{"formula": "K2BaI4", "sg": "Fd-3m, #227", "xc": "r2SCAN meta-GGA", "mean atomic volume [Å3/atom]": 55.0}
{"formula": "CrV3O6", "sg": "P1, #1", "xc": "r2SCAN+U", "mean atomic volume [Å3/atom]": 10.0}
{"formula": "BaSn2As2", "sg": "P-3m1", "xc": "r2SCAN meta-GGA", "mean atomic volume [Å3/atom]": 31.9}
{"formula": "Mn8Zn5Al3", "sg": "Pm-3m, #221", "xc": "r2SCAN meta-GGA", "mean atomic volume [Å3/atom]": 14.2}
{"formula": "BaGe2Se2S3", "sg": "C2, #5", "xc": "r2SCANh", "mean atomic volume [Å3/atom]": 27.1}
{"formula": "SrHgO2", "sg": "R-3m, #166", "observed": "SrHgO2 (P3221): volume = 20.14 Å³/atom (diffraction)", "xc": "HSEsol", "mean atomic volume [Å3/atom]": 19.6}
{"formula": "CrRuCl6", "sg": "C2, #5", "xc": "r2SCAN+U+rVV10", "mean atomic volume [Å3/atom]": 22.2}
{"formula": "LiYZrO4", "sg": "Pbcm, #57", "xc": "r2SCAN meta-GGA", "mean atomic volume [Å3/atom]": 13.0}
{"formula": "Ga2Te5", "sg": "I4/m", "xc": "r2SCAN meta-GGA", "mean atomic volume [Å3/atom]": 32.8}
{"formula": "Cr2TaO6", "sg": "Pna21", "xc": "r2SCAN+U+rVV10", "mean atomic volume [Å3/atom]": 10.3}
{"formula": "YCo3OsB4", "sg": "Pc, #7", "case": "spin polarization neglected", "xc": "r2SCAN meta-GGA", "mean atomic volume [Å3/atom]": 10.7}
{"formula": "Ag2PdBr4", "sg": "P21/c, #14", "xc": "r2SCAN+rVV10", "mean atomic volume [Å3/atom]": 24.6}